crystal, symmetry, measured, theory, remark, calculated energy band gap [eV]
MgCdI4, I-4, -, HSE, -, 3.8
monoclinic Nb3Al5Ga6MgO24, Cm, -, r2SCANh, -, 2.0
tetragonal In4AsP3, I-42m, -, HSE, -, 1.2
tetragonal Sn3O4, P42/mbc, Sn3O4 (phase not stated): optical gap 2.73 eV (microwave-hydrothermal flower-like microspheres), HSE, -, 2.4
cubic Ni13Zn3O16, Im-3m, -, r2SCAN+U, -, 2.6
BaSnF6, R-3, -, DD-r2SCANH with spin-orbit coupling, -, 11.2
monoclinic ThAl2Ba3O8, P21, -, GGA-PBEsol, -, 4.3
monoclinic Bi2NbRb7Sb2, P21, -, HSE, -, 1.4
orthorhombic Zn2BaO3, Immm, -, TASK, -, 2.9
ramsdellite TiO2, -, TiO2 (tetragonal): band gap 3.05 eV, TASK, -, 3.4
monoclinic NbSI2, C2, -, HSE, -, 1.3
orthorhombic AlBa2KTe4, Pnma, -, HSE, -, 2.8
chalcopyrite BeGeN2, -, "BeGeN2 (Pmc21): band gap 4.9 eV (powder, diffuse reflectance)", evGW0, -, 5.1
monoclinic Na3SrFe2P3O12, C2/c, -, r2SCAN+U, -, 3.3
calciotantite (Ta4CaO11), -, band gap 4.5 eV (optical transmission), HSE, -, 5.2
trigonal PoS2, P-3m1, -, G0W0 with spin-orbit coupling, -, 0.3
rhombohedral Sc2O3, R-3c, Sc2O3 (Ia-3): band gap 6.0 eV (approximate), HSE, -, 6.0
orthorhombic InBr3, Fddd, -, HSE, -, 3.7
cubic BiHgCaNa, F-43m, -, r2SCAN+rVV10, without spin-orbit coupling, 0.4
PdP2, Cmce, PdP2 (C2/c): band gap 0.65 eV, HSE, -, 0.0
orthorhombic PdNa2P2, Cmcm, -, r2SCAN+rVV10, -, 0.4
Sm2Zr3O9, P-1, -, HSE, 4f levels left out, 5.3
orthorhombic Al6Mg5O14, Pmma, -, HSE, -, 6.0
cubic Ba2Ge4Te3Se7, F-43m, -, G0W0 with spin-orbit coupling, -, 2.1